[DFT-PBEsol] CrAu4 (I4/m), ε_[100] = -0.5%, uniaxial: net moment = 0.76 μB per atom
[DFT-PBEsol] ScTaO4 (P2_1), using the YTaO4 cell parameters: mean distance to the nearest neighbour = 2.026 Å, mean distance from the Sc site to its 7 nearest neighbours = 2.229 Å
[MACE-MPA-0 (machine-learned potential)] ordered In0.5Ga0.5P (P3m1), biaxially strained by -0.8% in the (0001) plane (remark: without LO-TO splitting): top optical phonon = 340 cm⁻¹ [experiment: unstrained In0.5Ga0.5P (alloy, F-43m): highest zone-centre phonon 372 cm⁻¹ (infrared transmission)]
[DFT-PBEsol] MgW (Cmmm), biaxially strained by -3% in the (010) plane (remark: without LO-TO splitting): top optical phonon = 337 cm⁻¹